With PBE, we obtain for cristobalite-type BPO₄ in I-4 a static dielectric constant ε_0 of 5.0.
With PBEsol, we obtain for YAG (Y₃Al₅O₁₂) a static dielectric constant ε_0 of 11.7. In experiments on it, the static permittivity is 10.6 (garnet, single crystal, microwave frequency).
With BLYP, we obtain for green phase BaEr₂CuO₅ a static dielectric constant ε_0 of 23.8. Experiment gives it a static permittivity of 13.5 (ceramic, microwave frequency).
With HSEsol, we obtain for inverse spinel CuFe₂O₄ in Imma a static dielectric constant ε_0 of 15.2. When CuFe2O4 (phase not stated) is measured, the static permittivity is 9.29 (298 K, at 6.6 cm wavelength, quenched from 1000 °C).
With PBE, we obtain for perovskite PrScO₃ a static dielectric constant ε_0 of 27.6. As measured, PrScO3 (Pnma) has a static permittivity of 29 (film, along b, microwave microscopy).
Calculations on rutile MnF₂ with PBEsol+U (remark: on the crystal relaxed again in that, with a U of 3.9 eV on Mn) yield a static dielectric constant ε_0 of 7.8.
With revPBE, we obtain for La2MgTiO6 in P21/c a static dielectric constant ε_0 of 39.7. When La2MgTiO6 (P21/c) is measured, the static permittivity is 29 (ceramic, microwave frequency).
With BLYP, we obtain for TbMnO₃ in Pnma a static dielectric constant ε_0 of 24.2. In the lab, it shows a static permittivity of 17.66 (single crystal, along b, 300 K, infrared reflectivity).
With PBE+D3, we obtain for Ag2Mo2O7 in P-1 a static dielectric constant ε_0 of 19.3. In the lab, it shows a static permittivity of 13.3 (ceramic, microwave, sintered at 460 C).
Calculations on alpha-KNO₃ in Pnma with HSE06 yield a static dielectric constant ε_0 of 4.6. When it is measured, the static permittivity is 4.37 (powder, 293 K, radio-frequency dielectric measurement).
Calculations on Ba₂CoWO₆ in Fm-3m with r2SCAN+U, with HSE06's ε∞ yield a static dielectric constant ε_0 of 21.9. Measurements on Ba(Co0.5W0.5)O3 (alloy, Fm-3m) find a static permittivity of 19 (ceramic, at microwave frequency).
Calculations on MgO in Fm-3m with revPBE+D3 yield a static dielectric constant ε_0 of 9.7. Experimentally, it has a static permittivity of 9.6 (298 K, dc).
With r2SCAN, we obtain for Ca3Ga3TaSi2O14 in P321 a static dielectric constant ε_0 of 26.7. In experiments on it, the static permittivity is 16.29 (in the basal plane, 295 K, free).
With revPBE, we obtain for BaNd₂ZnO₅ in I4/mcm a static dielectric constant ε_0 of 36.8. In experiments on BaNd2ZnO5 (I4/mcm), the static permittivity is 22.6 (ceramic, at 8.9 GHz).
Calculations on rock-salt LiCl in Fm-3m with HSE06 yield a static dielectric constant ε_0 of 14.5. In experiments on it, the static permittivity is 11.9.
Calculations on alpha-GaTe with r2SCAN+D4 yield a static dielectric constant ε_0 of 10.5. Measurements on it find a static permittivity of 9.7 (along c).